Calculated properties

formula, space group, case, theory, remark, result, expt.
CuAuTe2, P3m1, -, SevenNet-l3i5 (machine-learned potential), without LO-TO splitting, highest-frequency Γ mode without LO–TO splitting 168 cm⁻¹, -
SnS2, R-3m, "+4.5% uniaxial strain along [1-100], other dimensions held", HSE06+D3(BJ), without LO-TO splitting, highest-frequency Γ mode without LO–TO splitting 361 cm⁻¹, "unstrained SnS2 (P-3m1): highest zone-centre phonon = 339 cm⁻¹ (single crystal, room-temperature far-infrared reflectivity)"
Ga₃O₇P, R3m, -, AM05, -, mean atomic volume 11.2 Å^3/atom, "volume = 10.98 Å³/atom (293 K, diffraction)"
BeS, P-3m1, on the lattice of BeSe, rVV10, without LO-TO splitting, highest-frequency Γ mode without LO–TO splitting 482 cm⁻¹, -
GePt₂Si₅Sr₂, Amm2, -, SevenNet-l3i5 (machine-learned potential), -, formation energy from the elements -0.66 eV per atom, -
MgMnC2O6, R-3, -0.5% biaxial strain in the (10-10) plane, PBEsol+DMFT, -, maximum dynamically screened moment of a d shell in the paramagnetic state 4.871 μ_B; maximum equal-time d-shell moment 4.884 μ_B, -
LiTiIrSn, F-43m, -, r²SCAN, -, εs 30.7, -
GeSbSc₂, R-3m, -, MACE-MPA-0 (machine-learned potential), -, lowest zone-centre optic mode frequency (negative when imaginary) 118.0 cm⁻¹, -
C₆MoSi₄Ta, P3m1, -, r²SCAN, -, lowest zone-centre optic mode frequency (negative when imaginary) 54.78 cm⁻¹, -
Mo₃Se₂Te₆Ti, P3m1, -, LAK, -, calculated band-gap energy 0.00 eV, -
CSi₅, P-6m2, uniaxial strain ε = -3% along [1-100], r²SCAN, -, average lateral strain 0.617 %, -
SbSiTe₃, R-3, -, r2SCAN+D3(BJ), -, formation energy from the elements -0.14 eV per atom, -
HfMoNiTi, P4mm, -, PBEsol, -, "lowest zone-centre optic mode frequency (negative when imaginary) 95.73 cm⁻¹; phonon resistivity ρph perpendicular to c at room temperature 24.16 micro-ohm cm; ρc (phonon-limited, 300 K) 31.05 micro-ohm cm; electron-phonon coupling constant λ 0.490; mean free path of electrons at room temperature 4.420 nm", -
Hf₂S₄Se₂Zr, P3m1, -, rVV10, -, lowest zone-centre optic mode frequency (negative when imaginary) 19.59 cm⁻¹, -
AlZn₃, R-3m, (0001) in-plane biaxial strain of +3%, r²SCAN, -, density of states within about 0.2 eV of the Fermi energy 0.267 states/eV per atom, -
NiPtCl6, R-3, -, r²SCAN, -, magnetization M 0.25 μB/atom, -
Ga2Sc2AlN5, R3m, -, PBEsol, -, hole conductivity effective mass (directional harmonic mean) 0.649 m₀, -
HgMg₂S₅Zn₂, R3m, -, PBEsol, doubtful, "orientationally averaged electronic relative permittivity εr,∞ 5.829; directionally averaged lattice thermal conductivity κL at room temperature 3.526 W/m·K; phonon thermal conductivity perpendicular to the c-axis at room temperature 4.934 W/m·K; κL along the c axis at room temperature 0.710 W/m·K; average lattice thermal conductivity of the isotopically pure crystal at room temperature 3.623 W/m·K; long-wavelength index of refraction (isotropic average) 2.414", -
Cu₃Mn, R-3m, -, PET-OMat-S (machine-learned potential), not the ground state, mean atomic volume 11.9 Å^3/atom, -
CdNa₂S₄Sn, I-4, "[110], [001] shear strain component = +1.12%", r2SCAN+D3(BJ), -, "orientationally averaged electronic relative permittivity εr,∞ 4.151; long-wavelength index of refraction (isotropic average) 2.037", -
As₃In₄Sb, R3m, (0001) in-plane biaxial strain of -1%, r²SCAN, -, lowest zone-centre optic mode frequency (negative when imaginary) 31.11 cm⁻¹, -
HKTe, P1, -, GAM, doubtful, mean atomic volume 32.0 Å^3/atom, -
CuGaHg₂Se₄, I-42m, -, r2SCANh, -, mean atomic volume 25.2 Å^3/atom, -
wolframite-type ScTaO4, P2/c, "-3% uniaxial strain along [010], other dimensions held", r²SCAN, without LO-TO splitting, highest-frequency Γ mode without LO–TO splitting 853 cm⁻¹, -